Calculations on the (112) surface of CuAlTe2 (P-4m2) with r²SCAN+rVV10 yield a semilocal IP of 4.89 eV and an E<sub>vac</sub> − E<sub>CBM</sub> (semilocal DFT) of 3.75 eV. Calculations on the (0001) surface of HfW<sub>2</sub>O<sub>8</sub> (P-3m1, #164) (against: GaAs) with r²SCAN+rVV10 yield a semilocal IP of 9.42 eV and an E<sub>vac</sub> − E<sub>CBM</sub> (semilocal DFT) of 5.27 eV. Calculations on the (111) surface of antifluorite K2PtCl6 (Fm-3m) with r²SCAN+rVV10 yield a semilocal IP of 7.01 eV and an E<sub>vac</sub> − E<sub>CBM</sub> (semilocal DFT) of 5.02 eV. Measurements on the (110) surface of AlSb (F-43m) find an ionisation energy of 5.22 eV (single crystal, (110) face, 2e+17 carriers per cm³, 300 K, p-type, photoemission threshold) and an electron affinity of 3.6 eV ((110) face, photoelectric threshold minus the band gap). Calculations on the (110) surface of B3 AlSb with r²SCAN+rVV10 yield a semilocal IP of 5.06 eV and an E<sub>vac</sub> − E<sub>CBM</sub> (semilocal DFT) of 3.63 eV. Calculations on the (0001) surface of lucabindiite (KAs<sub>4</sub>O<sub>6</sub>Cl) with r²SCAN+rVV10 yield a semilocal IP of 6.59 eV and an E<sub>vac</sub> − E<sub>CBM</sub> (semilocal DFT) of 2.74 eV. With r²SCAN+rVV10, we obtain for the (111) surface of vacancy-ordered double perovskite K<sub>2</sub>PdCl<sub>6</sub> (Fm-3m, #225) (atoms: as cut) a semilocal IP of 6.66 eV and an E<sub>vac</sub> − E<sub>CBM</sub> (semilocal DFT) of 5.34 eV. Calculations on the (10-14) surface of PbHg(BO<sub>3</sub>)<sub>2</sub> (R-3, #148) with r²SCAN+rVV10 yield a semilocal IP of 7.17 eV and an E<sub>vac</sub> − E<sub>CBM</sub> (semilocal DFT) of 6.10 eV. With r²SCAN+rVV10, we obtain for the (101) surface of chalcopyrite CuAlS<sub>2</sub> a semilocal IP of 5.58 eV and an E<sub>vac</sub> − E<sub>CBM</sub> (semilocal DFT) of 3.35 eV.